DFT results

TiAg3 in Pm-3m by LDA (VWN) => D(E) averaged from about 0.2 eV below to about 0.2 eV above EF 1.469 states/eV per atom, DOS spin polarization near EF 51.11 %, largest on-site spin moment 1.192 Bohr magnetons
CuZnSe2 in No. 160 by PW91 => D(E) averaged from about 0.2 eV below to about 0.2 eV above EF 0.479 states/eV per atom, ⟨vF⟩ 4.539 10⁵ m/s
HfTiNbN3 in Imm2 by PBE => D(E) averaged from about 0.2 eV below to about 0.2 eV above EF 0.349 states/eV per atom
ZrTiNbN3(010) surface in No. 44, slab thickness = 4.4 Å by rev-vdW-DF2 => D(E) averaged from about 0.2 eV below to about 0.2 eV above EF 0.491 states/eV per atom
zirconium(IV) telluride in No. 164, freestanding sheet, 3L by PBE+D3(BJ) => D(E) averaged from about 0.2 eV below to about 0.2 eV above EF 0.331 states/eV per atom
Au3AgIn(11-20) surface in No. 156, slab thickness = 4.6 Å by PBEsol (remark: doubtful) => D(E) averaged from about 0.2 eV below to about 0.2 eV above EF 0.283 states/eV per atom
gamma-TiCu in P4/nmm, (100) surface, 4.7 Å film by LDA => D(E) averaged from about 0.2 eV below to about 0.2 eV above EF 0.997 states/eV per atom
FeCo, slab model of the (110) surface, approximately 10 Å thick, with Ru on the outermost Co sites by PBEsol => D(E) averaged from about 0.2 eV below to about 0.2 eV above EF 1.066 states/eV per atom, DOS spin polarization near EF -15.43 %, largest on-site spin moment 2.751 Bohr magnetons
ordered Zr0.5Ti0.5Te2 in No. 10 by PBE+D3(BJ) (remark: doubtful: the k-mesh, or the interpolation on it, may be too coarse) => D(E) averaged from about 0.2 eV below to about 0.2 eV above EF 0.348 states/eV per atom
Mn3Ge in No. 221 by LDA => D(E) averaged from about 0.2 eV below to about 0.2 eV above EF 1.151 states/eV per atom, ⟨vF⟩ 1.876 10⁵ m/s, DOS spin polarization near EF 50.19 %, largest on-site spin moment 1.827 Bohr magnetons; vs experiment: Mn3Ge (P63/mmc): ordered moment = 2.5 μB (for Mn, roughly, at 100 K, by neutron diffraction, on a powder)
VCoSi in Pnma, (010) surface, 3.5 Å film by PBE (remark: doubtful) => D(E) averaged from about 0.2 eV below to about 0.2 eV above EF 0.905 states/eV per atom
HfN in P63/mmc by PBEsol => D(E) averaged from about 0.2 eV below to about 0.2 eV above EF 0.254 states/eV per atom